Crystal  Space group  System  Theory  Remark  Result  experiment
Ge₂Si  Imm2, no. 44  -  GFN1-xTB (tight binding)  -  V/N 23.5 Å^3/atom  -
Ga₅P₄As  R3m, no. 160  -  r2SCAN meta-GGA  -  calculated smallest direct gap 1.722 eV  GaP0.8As0.2 (alloy, F-43m): smallest direct gap = 2.44 eV (polycrystal, 1e+17 carriers per cm³, 300 K, electroreflectance)
MgCuInSn  P3m1  -  PET-MAD-S 1.6 (machine-learned potential)  -  G_VRH 30.62 GPa; Young's modulus (Voigt–Reuss–Hill average) 77.76 GPa; C11 102.7 GPa; C12 36.20 GPa; C13 26.74 GPa; C33 121.6 GPa  -
Heusler ScPd₂In  Fm3̄m, no. 225  -  LAK  -  V/N 18.6 Å^3/atom  -
GaSnSe₃  P3̄1m, no. 162  -  PBEsol+D3(BJ)  -  electronic DOS in a window of about ±0.2 eV centered on the Fermi energy 0.068 states/eV per atom  -
LiO (lithium peroxide)  P4₂/mmc, no. 131  -  HSE06 hybrid DFT  -  calculated E_gap 0.00 eV  LiO (P63/mmc): optical gap = 3.0 eV (powder, 295 K, UV/Vis diffuse reflectance)
LaTeF  R3̄m, no. 166  -  r2SCAN meta-GGA  -  mean phonon thermal conductivity κph at a temperature of 300 K 2.452 W m-1 K-1; κL (⊥ c, 300 K) 2.677 W m-1 K-1; lattice thermal conductivity κL along c at room temperature 2.002 W m-1 K-1; lattice thermal conductivity (κxx + κyy + κzz)/3 at room temperature with one isotope per element 2.463 W m-1 K-1  -
TaW5  Cmmm  at 6 GPa  DFT (PBEsol)  -  electronic DOS in a window of about ±0.2 eV centered on the Fermi energy 0.377 states/eV per atom  -
GeSSe  Cc  -  HSE12s  -  calculated smallest direct gap 3.344 eV  -
In₂NP  P3m1, no. 156  -  DFT-LDA  -  E_f -0.04 eV per atom  -
NbVAu₂  P4/mmm, no. 123  -  optPBE-vdW  -  frequency of the lowest Γ-point optical mode (negative values denote imaginary frequencies) 71.84 cm⁻¹  -
Mg3Zn3S2Se4  Cm  -1% uniaxial strain along [010]  r2SCAN meta-GGA  without LO-TO splitting  highest-frequency Γ mode without LO–TO splitting 353 cm⁻¹  -
K₄Pt₂SeS₃  C2, no. 5  -  DFT (PBEsol)  -  E_f -0.95 eV per atom  -
Co₇In  Fm3̄m, no. 225  -  r2SCAN+rVV10  -  net magnetization 1.50 μ_B/atom  -
TaMoW₈  P1̄, no. 2  -  HSE06 hybrid DFT  -  calculated E_gap 0.00 eV  -
BiAsO₄ (bismuth arsenate)  I4₁/a, no. 88  -1.5% biaxial strain in (110), no Poisson relaxation  DFT (PBEsol)  -  strain-induced change in total energy 5.828 meV per atom; average in-plane stress (tensile positive) -5.142 GPa  -
BSi₂As  I4̄2d, no. 122  -  DFT (PBEsol)  without LO-TO splitting  highest-frequency Γ mode without LO–TO splitting 743 cm⁻¹  -
anti-ReO3-type sodium nitride  -  -  DFT-LDA  -  E_f 0.13 eV per atom  -
LaReSi₂  Cmcm, no. 63  -  HSE12s  -  electronic DOS in a window of about ±0.2 eV centered on the Fermi energy 0.349 states/eV per atom  -
Mg2LaSc3Zr2O2  Fmmm  -  DFT (PBEsol)  -  isotropic aggregate VS 3.413 km s⁻¹; elastic-constant Debye temperature TD 425.4 K  -
Al₄P₃As  P4̄m2, no. 115  -  TASK  -  hole effective mass (harmonic mean over directions) 0.365 m₀  -
RbNbS₃  Amm2, no. 38  -  PET-OMAD-S (machine-learned potential)  -  E_f -1.03 eV per atom  -
LaIrBiO₆  P312, no. 149  -  optB88-vdW  -  electronic DOS in a window of about ±0.2 eV centered on the Fermi energy 0.548 states/eV per atom; spin polarization P close to the Fermi level -39.95 %; maximum local spin moment 0.516 μB  -
SrCuAsF  P4/nmm  -  r2SCAN+rVV10  -  V/N 17.8 Å^3/atom  -